Simulation summary

BSn3Zr5 (P63/mcm), face: (1 0 0) / DFT (r2SCAN) / γ_(100) for the most stable termination: 1.41 J/m^2 / WF of the (100) termination with the lowest surface energy: 4.33 eV
MgO3Zr (R-3) / a hybrid's calculation of manganese's light (HSE06 ΔSCF on r²SCAN+U's structure, scaled to measurement) / luminescence energy of divalent manganese: 1.864 eV
(110) Ge5SeTe4 surface (I4/mmm) / r²SCAN+rVV10 (remark: perhaps lowered by a distortion) / γ_surf: 0.3 J/m^2
HfTiSi4O12 (C2) / hybrid DFT (HSE06) / formation energy per atom: -3.1 eV/atom
RhHf7(P2O7)8 (P1) / DFT (r2SCAN) / volume per atom: 14 Å³/atom
Pm3Ag2 (P4/mmm) / DFT (r2SCAN) / r²SCAN ΔE_ads(H): -0.869 eV / ΔE_CO* (r2SCAN): -3.49 eV / ΔE(H*) − ΔE(CO*) computed with r2SCAN: 2.62 eV
Cu2S4TaTl (Ama2) / DFT (r2SCAN) / calculated minimum direct band gap: 2.03 eV
InLaPd (P-62m) / DFT (r2SCAN) / formation energy of the most stable exchange antisite pair: 1.16 eV
Ti3Rh5 (Pbam) / r²SCAN, from the Fermi surface / average plasma frequency: 3.06 eV
C15 CaAl2 (Fd-3m) / DFT (r2SCAN) / ρ_calc: 2.47 g/cc / E_hull (compound itself excluded from the hull): -31 meV/atom / cohesive energy: 3.46 eV/atom / total density of states (TDOS) at EF: 0.41 per eV per atom [experiment: density 2.405 g/cm³ (X-ray density)]
(010) Ca3Ga2P4 surface (C2/c) / DFT (r2SCAN) / γ_surf: 0.7 J/m^2
(01-18) N2Y3 surface (R-3m) / r²SCAN+rVV10 / vacuum work function: 2.4 eV
O32RuY15 (Cm) / DFT (r2SCAN) / formation energy per atom: -3.0 eV/atom
orthorhombic BaBr2 (Pnma) / DFT (r2SCAN) / magnetization M: 0.0 μB/atom
(011) MnP-type IrSi surface / the study of adsorption in the RPA (on RPBE's orbitals and structures) / energy of on-top CO relative to the most favourable alternative site in the random-phase approximation: -0.26 eV
As2GeIn4Te (I-42m) / r²SCAN+rVV10 / volume per atom: 30 Å³/atom
Cd7Cs8F48In8Ru (Cm) / PBE0 / calculated band gap: 3.2 eV
NdVGe3 (P63/mmc), (21-30) surface / DFT (r2SCAN) / vacuum work function: 4.4 eV
Ti6Ni16Si7 (Fm-3m) / DFT (r2SCAN) / ρ_calc: 6.94 g/cc / E_hull (compound itself excluded from the hull): -72 meV/atom / cohesive energy: 5.39 eV/atom / total density of states (TDOS) at EF: 0.58 per eV per atom
(112) CaGa3Mg surface (I-4m2) / DFT (r2SCAN) / vacuum work function: 4.0 eV
rock-salt MgS (Fm-3m) / G0W0 from r²SCAN / calculated lowest direct G₀W₀ quasiparticle gap including SOC: 5.80 eV / smallest vertical gap minus band gap by single-shot GW including spin-orbit effects: 0.94 eV
Ag8Ga8S8SeTe7 (P1) / HSEsol / calculated band gap: 1.6 eV
Cu2RbS4V (Ama2) / hybrid DFT (HSE06) / calculated band gap: 2.1 eV [experiment: band gap 1.45 eV (optical measurement)]
ilmenite-type ZnTiO3 (R-3), (0001) surface / DFT (r2SCAN) / adsorption energy of H2O at a cation site: -0.82 eV / adsorption energy of NH3 at a cation site: -1.09 eV / adsorption energy difference (H2O minus NH3) at a metal or metalloid cation site: 0.27 eV